Computed values

## AsLiZn (space group No. 129)
r²SCAN+rVV10 results
calculated min. direct gap: 1.27 eV
observed: AsLiZn (F-43m): band gap = 1.5 eV (direct)

## CaCdMg4P4 (space group No. 164)
HSE results
calculated min. direct gap: 2.39 eV

## BrRe3SSe3 (space group No. 2)
HSE results
calculated min. direct gap: 1.79 eV

## F2GaHO (space group No. 1)
HSE results
calculated min. direct gap: 6.20 eV

## Ac3BiTe6 (space group R-3c)
HSE results
calculated min. direct gap: 1.53 eV

## KReO4 (space group I-42m)
HSE results
calculated min. direct gap: 5.69 eV

## F6InLiNi (space group No. 150)
r²SCAN+U results
calculated min. direct gap: 4.60 eV

## Ga3K2Te4 (space group No. 166)
r²SCAN+rVV10 results
calculated min. direct gap: 0.99 eV

## Cs3HP2Zn (space group No. 8)
HSE results
calculated min. direct gap: 2.17 eV

## K2NiP2 (space group No. 63)
r²SCAN+rVV10 results
calculated min. direct gap: 0.75 eV

## AsNaSe2 (space group No. 9)
HSE results
calculated min. direct gap: 1.78 eV
observed: AsNaSe2 (gamma, monoclinic Pc): band gap = 1.87 eV (powder, 300 K, diffuse reflectance)

## CrCuMnO4 (space group No. 10)
r²SCAN+U results
calculated min. direct gap: 0.58 eV